DFT results

| Crystal | Symmetry | System | Theory | Remark | Result | measured |
|---|---|---|---|---|---|---|
| Ca2CN2BrI | Cm | - | PET-MAD-S 1.6 (machine-learned potential) | - | compression modulus 19 GPa | - |
| D022 niobium trialuminide | - | biaxially strained by -2.4% in the (110) plane | LDA | - | D(E) averaged from about 0.2 eV below to about 0.2 eV above E$_{F}$ 0.151 states/eV per atom; mean carrier speed at the Fermi energy 2.923 10⁵ m/s; ΔE vs. the undeformed cell 21.11 meV/atom; mean in-plane stress (negative in compression) -9.498 GPa | - |
| IrRh$_{2}$Pt | #119 | - | r2SCAN | - | average volume per atom 14.2 Å³/atom | - |
| Sc$_{2}$NbZn | #123 | - | MACE-MPA-0 (machine-learned potential) | - | formation energy per atom -0.10 eV/atom | - |
| ZrHf2Se4Te2 | P3m1 | - | HISS | doubtful | computed band gap 0.27 eV | - |
| clinosafflorite (cobalt diarsenide) | - | uniaxial strain ε = +1% along [010] | PBEsol | - | lowest zone-center optical phonon frequency (negative if imaginary) 100.9 cm^-1; average lattice thermal conductivity at room temperature 25.28 W/m·K; directionally averaged lattice thermal conductivity at room temperature without isotope scattering 25.28 W/m·K | unstrained CoAs2 (P21/c): thermal conductivity 11.7 W/(m K) (polycrystal, 300 K, total thermal conductivity) |
| KAgF2 | P63/mmc | +3% biaxial strain in the (11-20) plane, other dimensions held | HSE06 | - | computed band gap 3.60 eV | - |
| WZrO$_{4}$ | #44 | - | PBEsol+U | - | computed band gap 0.00 eV | - |
| WNi$_{4}$ | #87 | uniaxial strain ε = +2.4% along [110] | PET-OMAD-S (machine-learned potential) | without LO-TO splitting | highest optical phonon frequency at Γ 257 cm^-1 | - |
| ordered SrSe$_{0.5}$Te$_{0.5}$ | #166 | - | PBEsol | without LO-TO splitting | highest optical phonon frequency at Γ 157 cm^-1 | - |
| Pb$_{6}$SnSe$_{7}$ | #139 | - | SevenNet-0 (machine-learned potential) | - | compression modulus 41 GPa | - |
| Sn$_{2}$Te | #194 | using the Pt$_{2}$Te cell parameters | r2SCAN | - | out-of-plane (c-axis) ρλ product 6.240 10⁻¹⁶ Ω m² | - |
| BaAuSnGe$_{2}$ | #107 | - | WC | - | formation energy per atom -0.53 eV/atom | - |
| B2NP | Pmn21 | - | PBEsol+D3(BJ) | - | formation energy per atom -0.59 eV/atom | - |
| Pd2Si3 | P63/mmc | - | r2SCAN | - | D(E) averaged from about 0.2 eV below to about 0.2 eV above E$_{F}$ 0.250 states/eV per atom | - |
| Ta4Nb4MnFe | Cmmm | - | AM05 | doubtful: it includes the strain energy of another functional's geometry | formation energy per atom -0.07 eV/atom | - |